Computed values

r2SCAN+D3(BJ) gives Hf1 Nb1 S6 Sn1 in P-31m a formation energy per atom of -1.2 eV/atom.

In the lab, ZrO2 (monoclinic, P21/c) shows a formation enthalpy of -1100 kJ/mol (298 K). DFT (LDA) gives rutile-type zirconium oxide in P4₂/mnm (remark: doubtful: it includes the strain energy of another functional's geometry) a formation energy per atom of -3.8 eV/atom.

PBEsol+DMFT predicts that Ag3MnF7 in Cm has a largest paramagnetic-state d-shell local moment at long times of 2.956 Bohr magnetons and a highest instantaneous on-site magnetic moment of the d electrons of 3.068 Bohr magnetons.

DFT (r2SCAN) predicts that rutile ruthenium oxide (+6.75% [100]/[001] shear strain) has a mean NN distance of 1.938 angstrom, a shortest bond length from O to its first coordination sphere of 1.938 angstrom and a longest O bond length in the first coordination shell of 2.006 angstrom.

hybrid DFT (HSE06) gives F2 Rb1 Tl1 in Amm2 a volume per atom of 25 Å³/atom.

HSE12s gives Rh1 Sn2 in Fm-3m a stiffness matrix element C44 of 33.01 GPa, a Poisson's ratio from the Hill-averaged bulk and shear moduli of 0.365, a polycrystalline P-wave velocity of 4.299 km/s, a transverse acoustic velocity vT in polycrystalline form of 1.984 km/s and a Debye temperature from elastic constants of 241.5 K.

DFT-PBEsol gives LiPrS2 in R-3m a magnetic moment per atom of 0.5 μB per atom.

DFT (LDA) gives RhNi7 in Fm-3m (-1.6% biaxial strain in the (001) plane) an energy difference ΔE with respect to the unstrained lattice of 5.550 meV/atom and an average of the two in-plane principal stresses (tension taken as positive) of -5.386 GPa.

DFT (r2SCAN) gives Bi3 La6 P1 Te2 in C2/m a density of states N(E) averaged over approximately EF ± 0.4 eV of 0.372 states/eV per atom.

DFT-PBEsol gives WMn2Zn in P4/mmm a stiffness matrix element C12 of 180.5 GPa, a stiffness matrix element C13 of 151.5 GPa, a stiffness matrix element C33 of 296.3 GPa, a stiffness matrix element C44 of 113.8 GPa, a largest local magnetic moment (spin contribution) of 1.091 Bohr magnetons and a Poisson's ratio from the Hill-averaged bulk and shear moduli of 0.291.

BLYP predicts that Au4 In3 Y2 in P-3m1 has a density of states N(E) averaged over approximately EF ± 0.2 eV of 0.370 states/eV per atom.

MACE-MPA-0 (machine-learned potential) gives Pt7 Ru2 in P-31m a G_VRH of 95.36 GPa, a VRH-averaged elastic modulus E of 256.5 GPa, a stiffness matrix element C11 of 427.4 GPa, a stiffness matrix element C12 of 215.3 GPa, a stiffness matrix element C13 of 187.9 GPa and a stiffness matrix element C33 of 440.3 GPa.

hybrid DFT (HSE06) gives ordered Cd₀.₇₅Zn₀.₂₅S₀.₅Te₀.₅ in R3m a theoretical energy gap of 1.0 eV.

PET-OMat-S (machine-learned potential) gives MgCr3VTe8 in R3m a volume per atom of 27 Å³/atom.

SOGGA11-X gives ordered Mg₀.₆Hg₀.₄S₀.₂Te₀.₈ in R3m (uniaxial strain ε = +1% along [1-100]) a theoretical energy gap of 2.9 eV.

DFT-PBEsol predicts that AlBiO3 in C2/m (on the lattice of ScBiO3) (remark: doubtful) has a hole conductivity effective mass (directional harmonic mean) of 2.259 mₑ.

hybrid DFT (HSE06) gives AgAuGeO2 in C2/c a theoretical minimum direct energy gap of 1.913 eV.

PET-OMAD-S (machine-learned potential) gives In3GaAs3Sb in P4/mmm a wavenumber of the lowest-lying optical phonon at the Brillouin zone centre (negative if imaginary) of -54.38 cm^-1.

DFT (LDA) predicts that ZrMo2Se8 in C2/m has a density of states N(E) averaged over approximately EF ± 0.4 eV of 0.563 states/eV per atom.

PET-OMAD-S (machine-learned potential) gives Ag4 Ba2 P1 Sn3 in P-4m2 a formation energy per atom of -0.4 eV/atom.

DFT-PBEsol gives Mg2VO3 in Immm (+1% uniaxial strain along [010]) a theoretical energy gap of 1.1 eV.

rSCAN predicts that Hf1 Mn2 O9 Sr3 in P-3m1 has a hole conductivity effective mass (directional harmonic mean) of 1.300 mₑ and a largest local magnetic moment (spin contribution) of 2.721 Bohr magnetons.

DFT-PBEsol gives Ge4 Ir8 Li3 Zn1 in I4/mmm an incompressibility of 206 GPa.

DFT (r2SCAN) predicts that F5 Hf2 O1 in Immm has a 589 nm reflectivity of 3.509 %, a refractive index n (λ = 589 nm) of 0.746, a k at 589 nm of 0.209, a refractive index n (λ = 193 nm) of 1.816 and a k at 193 nm of 0.235.

DFT-PBEsol gives ordered Mg₀.₅Zn₀.₅O in C2/m a hole conductivity effective mass (directional harmonic mean) of 1.026 mₑ.

hybrid DFT (HSE06) predicts that ordered ScLaSb₀.₇₅As₀.₂₅ in Amm2 has a theoretical energy gap of 0.0 eV.

hybrid DFT (HSE06) predicts that Cr3 N6 Nb1 Ti2 in P3m1 (remark: doubtful) has a magnetic moment per atom of 0.6 μB per atom.

DFT (r2SCAN) predicts that As1 B4 P1 Sb2 in Pmm2 has a formation energy per atom of 0.1 eV/atom.

DFT-PBEsol gives Cr1 N5 Nb3 Ru1 in Imm2 a magnetic moment per atom of 0.3 μB per atom.

PET-MAD-S 1.6 (machine-learned potential) predicts that Ir4 Pd1 V5 in P4/mmm has a G_VRH of 90.62 GPa, a VRH-averaged elastic modulus E of 240.5 GPa, a stiffness matrix element C11 of 369.2 GPa, a stiffness matrix element C12 of 120.4 GPa, a stiffness matrix element C13 of 197.4 GPa and a stiffness matrix element C33 of 316.7 GPa.

PET-OMat-S (machine-learned potential) gives Nb5VCoAu in Pmm2 a formation energy per atom of 0.0 eV/atom.

Experiment gives Zr (P63/mmc) a Poisson's ratio of 0.323 (298 K, ultrasonic sound velocities), a longitudinal speed of sound of 4.65 km/s (polycrystal, 293 K) and a Debye temperature of 290 K (compiled low-temperature limit). Experiment gives Zr (hexagonal, P63/mmc) a transverse speed of sound of 2250 m/s (298 K). PET-OMat-S (machine-learned potential) gives Zr in Fm-3m a stiffness matrix element C44 of 36.59 GPa, a Poisson's ratio from the Hill-averaged bulk and shear moduli of 0.355, a polycrystalline P-wave velocity of 4.265 km/s, a transverse acoustic velocity vT in polycrystalline form of 2.020 km/s and a Debye temperature from elastic constants of 237.3 K.